trigonal SnSi₃C₂Ge₂ [P3m1, No. 156] / r2SCAN+D3(BJ) / density of states within about 0.4 eV of the Fermi level 0.099 states/eV per atom
tetragonal cobalt distannide (CoSn₂) [I4/mcm, No. 140] / r2SCAN / volume 18.0 Å³/atom; vs observed: volume = 18.42 Å³/atom (diffraction)
orthorhombic CsNa₂H₃ [Immm, No. 71] / HSE06 / formation energy -0.20 eV/atom
rhombohedral KLi₆IrO₆ [R3̄m, No. 166], neutral native O interstitial (Oᵢ), 28-atom simulation cell / OFR2 / density of states within about 0.4 eV of the Fermi level 0.264 states/eV per atom / spin polarisation near the Fermi level -68.83 % / net spin moment of the cell 4 μB / largest spin moment on one atom 1.222 μB
orthorhombic Sr₄Pt₂Cd₆Al₅Ga₃ [Fmm2, No. 42] / HSE06 / density of states within about 0.4 eV of the Fermi level 0.361 states/eV per atom
orthorhombic FeAl₆ [Cmcm, No. 63], Ga substitutional on Al (Ga_Al) (site 2 of 3), 1 of 24 replaced / r2SCAN+rVV10+SOC (remark: doubtful: it includes the strain energy of another functional's geometry) / substitution energy 0.16 eV
tetragonal CrGeO₄ (110) surface [I4₁md, No. 109], slab thickness = 8.8 Å / HSE06 (remark: doubtful: it includes the strain energy of another functional's geometry) / surface energy 1.25 J/m2
cubic MgTiIrGa (110) surface [F4̄3m, No. 216], slab thickness = 6.6 Å / LDA / work function 3.86 eV
tetragonal LaYAuZn [P4mm, No. 99] / PBEsol / elastic constant C13 55.06 GPa / elastic constant C33 98.17 GPa / elastic constant C44 31.36 GPa / Poisson's ratio (Hill average) 0.321 / longitudinal speed of sound in a polycrystal 3.552 km/s / transverse speed of sound in a polycrystal 1.823 km/s
tetragonal MgLaSn [P4/nmm, No. 129] / optB88-vdW / density of states within about 0.2 eV of the Fermi level 1.084 states/eV per atom
SrZnSn2 [P21/m], (110) surface, 9.8 Å film / HISS / calculated band gap 0.00 eV
tetragonal IrCo₂Pt (100) surface [P4/nmm, No. 129], slab thickness = 3.7 Å / PBEsol / mean distance to the nearest neighbour 2.413 Å / distance between the film's outermost nuclei 1.944 Å / shortest distance between two atoms 2.343 Å
cubic MgRh₂Si [Fm3̄m, No. 225], neutral Si-on-Mg antisite (Si_Mg), 32-atom simulation cell / SCAN / density of states within about 0.4 eV of the Fermi level 0.487 states/eV per atom
tetragonal Ta₃Ru₄Al [P4/mmm, No. 123] / PBEsol / volume 15.0 Å³/atom
β-cristobalite-type germania (110) surface [I4̄2d, No. 122], slab thickness = 9.0 Å / SCAN / ionization energy 8.47 eV
tetragonal lithium aluminum selenide (LiAlSe₂) [I4̄2d, No. 122], (110) facet, slab thickness = 10.3 Å / LAK (remark: doubtful: it includes the strain energy of another functional's geometry) / surface energy 0.59 J/m2
Fe8Pt [I4/mmm] / EAM (force field) / elastic constant C44 127.0 GPa / highest zone-centre vibration of the computed cell 314.5 cm⁻¹ / Poisson's ratio (Hill average) 0.308 / longitudinal speed of sound in a polycrystal 5.507 km/s / transverse speed of sound in a polycrystal 2.902 km/s / elastic Debye temperature 426.7 K
orthorhombic Sr₄GaSi₃ [Pmm2, No. 25], As substitutional on Si (As_Si) (site 1 of 3), 1 of 12 replaced / SG4 / density of states within about 0.4 eV of the Fermi level 0.471 states/eV per atom
Ti5S4 [I4/m], (110) surface, 19.7 Å film / PBEsol / work function 3.58 eV
TaMoSe4 [Cm], sheet, 1 layer / HSE12s+SOC / calculated smallest direct gap 0.380 eV
orthorhombic Zr₂CrN₃ (010) surface [Immm, No. 71], slab thickness = 4.5 Å / r2SCAN (remark: doubtful) / work function 2.62 eV
SrPdAuSi2 [I-4m2] / r2SCAN+SOC / density of states within about 0.4 eV of the Fermi level 0.410 states/eV per atom
orthorhombic copper selenophosphate (Cu₃PSe₄) [Pmn2₁, No. 31], Fe substitutional on Cu (Fe_Cu) (site 2 of 2), 1 of 12 replaced / SCAN+rVV10 (remark: doubtful: it includes the strain energy of another functional's geometry) / substitution energy 0.40 eV
monoclinic Bi₂SSe₂ [C2/m, No. 12] / r2SCAN+D3(BJ) / shear modulus (Hill average) 20.87 GPa / Young's modulus (Hill average) 51.98 GPa / Poisson's ratio (Hill average) 0.245
hexagonal Mn₂Ge [P6₃/mmc, No. 194] / HSE12s / density of states within about 0.4 eV of the Fermi level 0.457 states/eV per atom / spin polarisation near the Fermi level -31.02 % / largest spin moment on one atom 4.582 μB
hexagonal Zr₅Sb₃ [P6₃/mcm, No. 193], neutral Sb-on-Zr antisite (Sb_Zr) (8-fold site), 48-atom supercell, Sb-rich conditions / PBEsol / formation energy 1.18 eV
L12-ordered Fe₃Pt, Ir substitutional on Pt (Ir_Pt), 1 of 8 replaced / r2SCAN / density of states within about 0.4 eV of the Fermi level 0.848 states/eV per atom / spin polarisation near the Fermi level -74.23 % / net spin moment of the cell 75.18 μB / largest spin moment on one atom 3.110 μB
orthorhombic HfNb₃CN₂ [Imm2, No. 44] / r2SCAN / lattice constant a 4.446 Å / lattice constant b 4.471 Å / lattice constant c 8.804 Å / density 9.435 g/cm³ / mean distance to the nearest neighbour 2.161 Å / shortest distance between two atoms 2.129 Å
tetragonal BaZn₂AlGe [I4mm, No. 107] / r2SCAN / formation energy -0.37 eV/atom
Rb₂AuCuTe₂, (100)-oriented slab, around 8 Å in thickness, indices relative to the ordered structure's axes, outermost Rb exchanged for K / HSE06 / calculated smallest direct gap 2.168 eV
tetragonal InSn₂ (001) surface [I4/mmm, No. 139], slab thickness = 22.1 Å / WC / surface energy 0.51 J/m2
tetragonal Pt₂CuIn [P4/mmm, No. 123] / r2SCAN (remark: doubtful: two programs disagree under PBEsol) / density 15.26 g/cm³